| Compound | Space group | Functional | V/N [Å³/atom] | measured |
|---|---|---|---|---|
| monoclinic K2ThC6 | C2/c, monoclinic | r2SCAN+rVV10 | 19.7 | - |
| K4Ca(CN2)3 | R-3m | HSE06 hybrid DFT | 16.7 | - |
| tetragonal ScCu2GeSi | P4/mmm, tetragonal | r2SCAN meta-GGA | 15.1 | - |
| tetragonal TlAl3P2S2 | I-4m2, tetragonal | rev-vdW-DF2 | 22.1 | - |
| hexagonal Lu4C2PI | P-6m2, hexagonal | r2SCAN+rVV10 | 19.5 | - |
| BaIr2Ge2 | P21/c | r2SCAN+rVV10 | 21.7 | - |
| triclinic SnRu6Mo12Se24 | P1, triclinic | r2SCAN+rVV10 | 21.1 | - |
| monoclinic NaInTe2O8 | C2/m, monoclinic | r2SCAN meta-GGA | 13.7 | - |
| LiAcTe2 | Fm-3m | r2SCAN+rVV10 | 30.8 | - |
| CrB-type molybdenum monoboride | - | r2SCAN+rVV10 | 10.2 | MoB (I41/amd): volume = 10.23 Å³/atom (diffraction) |
| orthorhombic LuOs2BC | Cmcm, orthorhombic | r2SCAN meta-GGA | 13.1 | - |
| rhombohedral ErScCl6 | R-3, rhombohedral | r2SCAN+rVV10 | 25.1 | - |